VTl3Se4 [I-43m], (001)-plane biaxial strain: -1.5% by PET-MAD-S 1.6 (machine-learned potential) -> elastic strain energy 2.263 meV atom⁻¹, average in-plane stress (tensile positive) -0.803 GPa
TaWCo6 [P-6m2] by MACE-MPA-0 (machine-learned potential) -> arithmetic mean of the Voigt and Reuss shear moduli 110.0 GPa, Young's modulus (Voigt–Reuss–Hill average) 286.9 GPa, elastic stiffness coefficient c11 407.0 GPa, elastic stiffness coefficient c12 170.6 GPa, elastic stiffness coefficient c13 151.6 GPa, elastic stiffness coefficient c33 437.8 GPa
zinc tin nitride [Pca21] by DFT (r2SCAN) (remark: doubtful: so small a gap may close between the k-points) -> calculated E_g 0.06 eV
Al5BP6 [P3m1] by LAK -> calculated E_g 1.45 eV
Li2NbOsS6 [R-3] by WC (remark: doubtful: it includes the strain energy of another functional's geometry) -> formation energy from the elements -0.67 eV atom⁻¹
La2GaInO6 [R-3] by hybrid DFT (HSE06) -> calculated E_g 5.37 eV
BFN [P4/mmm], (110)-plane biaxial strain: +1.6% by CHGNet 0.3.0 (machine-learned potential) -> elastic strain energy 4.375 meV atom⁻¹, average in-plane stress (tensile positive) 3.172 GPa
B6N5P [Cm] by DFT (PBEsol) -> formation energy from the elements -0.88 eV atom⁻¹
lanthanum oxide iodide [P4/nmm] by optB88-vdW -> electron band mass 1.03 m_e
nitratine (nitrate of soda), (11-20)-plane biaxial strain: -0.75% by DFT (PBE) (remark: doubtful: the differences between the cells may be largely numerical noise or rounding) -> electron band mass 2.43 m_e
Pb4S3Se [R-3m] by PW91 -> average volume per atom 28.1 Å^3/atom
1T-HfS2 [P-3m1], +2% uniaxial strain along [11-20], other dimensions held by GW (G₀W₀@PBE) -> calculated E_g (direct) 2.878 eV
Al6CuAuHf4 [C2/m], (001)-plane biaxial strain: +1% by DFT (PBE) -> average DOS within approximately ±0.4 eV of the Fermi level 0.645 states/eV per atom
CaH2O2 [P-3m1] by revTPSS -> orientationally averaged effective hole mass (harmonic average) 1.245 m_e
WC-type molybdenum monocarbide by DFT (PBEsol) -> ρ_calc 8.842 g/cc, average distance from each atom to its closest neighbor 2.179 Å, unit-cell edge length a 2.889 Å, c-axis lattice parameter 2.804 Å, mean C-site bond distance (CN = 6) 2.179 Å [measured: density 8.65 g/cm³ (γ, hexagonal), a = 2.9, c = 2.81 Å (simple hexagonal)]
PdPtGeSi [Pm] by PET-OMat-S (machine-learned potential) -> bulk elastic modulus 144 GPa
cubic CsMnF3 [Pm-3m] by hybrid DFT (HSE06) -> largest local magnetic moment (spin contribution) 4.619 μB [measured: ordered moment 4.77 μB (for Mn, 10 K, neutron powder diffraction)]
ordered In0.5Ga0.5As0.5Sb0.5 [P3m1], (0001)-plane biaxial strain: -1% by DFT (r2SCAN) -> calculated E_g 0.00 eV
ordered Ge0.1Si0.9 [R3m], (0001)-plane biaxial strain: -0.75% by GFN1-xTB (tight binding) -> calculated E_g 0.45 eV
ordered Cd0.5Hg0.5Te [P3m1], ε_[11-20] = +0.5%, uniaxial by DFT (PBE) -> softest optical mode frequency at q = 0 (negative if unstable) 20.50 cm⁻¹
Nb2ScCsO7 [P4/mmm] by MACE-MPA-0 (machine-learned potential) -> softest optical mode frequency at q = 0 (negative if unstable) -301.9 cm⁻¹
In2AlPSb2 [Cm], +1.6% biaxial strain in the (001) plane, other dimensions held by DFT (PBE) -> elastic strain energy 5.094 meV atom⁻¹, average in-plane stress (tensile positive) 1.629 GPa
Ta3Ru2Rh2Co5 [Pmm2] by MACE-MPA-0 (machine-learned potential) -> arithmetic mean of the Voigt and Reuss shear moduli 122.8 GPa, Young's modulus (Voigt–Reuss–Hill average) 318.4 GPa, VRH Poisson's ratio 0.296, aggregate compressional wave velocity V_P 5.753 km/s, shear sound speed (polycrystalline) 3.094 km/s, Θ_D (elastic) 432.6 K
ordered Ni3Ge0.5Si0.5 [P4/mmm], (001)-plane biaxial strain: -2% by PET-OMAD-S (machine-learned potential) -> elastic strain energy 9.349 meV atom⁻¹, average in-plane stress (tensile positive) -7.343 GPa